Calculated properties

monoclinic Ga<sub>2</sub>Al<sub>2</sub>SiO<sub>8</sub> in C2/m, point defect Li<sub>i</sub><sup>0</sup>, 39-atom cell, from the pure elements / MACE-MPA-0 (machine-learned potential) / defect formation energy -1.3 eV
karrooite (MgTi2O5) in Cmcm, (001) surface, 15.2 Å film / DFT-PBE / E<sub>vac</sub> − E<sub>CBM</sub> 3.9 eV
orthorhombic Na<sub>3</sub>AlP<sub>2</sub> in Ibam / DFT-PBEsol / volume 22 A^3/atom [experiment: volume = 22.63 Å³/atom (diffraction)]
orthorhombic ordered Hf<sub>0.8</sub>Zr<sub>0.2</sub>N in Immm / DFT-PBEsol / theoretical band-gap energy 0.0 eV
monoclinic ZnCdSe<sub>2</sub>O<sub>6</sub> in P2<sub>1</sub>/c / DFT (LDA) / volume 12 A^3/atom
trigonal GaAl<sub>2</sub>N<sub>3</sub> in P-3m1, point defect N<sub>i</sub><sup>0</sup>, 24-atom cell / DFT-r2SCAN / M<sub>tot</sub> per cell 1 μ_B / largest local spin magnetic moment μ<sub>spin</sub> 0.223 μ_B
As in Cmce, sheet, 3 layers / DFT (LDA) / ionization potential (IP) 4.6 eV
RuNi2Cu2 in C2/m, (001) surface, 4.1 Å film / DFT-PBEsol / electron work function 4.5 eV
orthorhombic titanium monosilicide (TiSi) in Cmmm, (100) face, 9.0 Å film / DFT-PBEsol / surface energy 1.8 J/m2
cubic AlV<sub>2</sub>Re in Fm-3m / PET-OMAD-S (machine-learned potential) / compression modulus 210 GPa
MgRh2O4 in I41/amd, Ir substituting for Rh, 1 in 8 / DFT-r2SCAN / lattice parameter along the a axis 6.058 Å / unit-cell edge length c 8.570 Å / mean dopant–neighbour distance over the 6 closest atoms 2.077 Å / per-atom volume change ΔV/V<sub>0</sub> 0.573 %
tantalum diselenide (TaSe<sub>2</sub>), point defect Sb<sub>Ta</sub> in a sheet, 25% Sb / revPBE (remark: doubtful) / electronic DOS in a window of about ±0.4 eV centered on the Fermi energy 0.433 states/eV per atom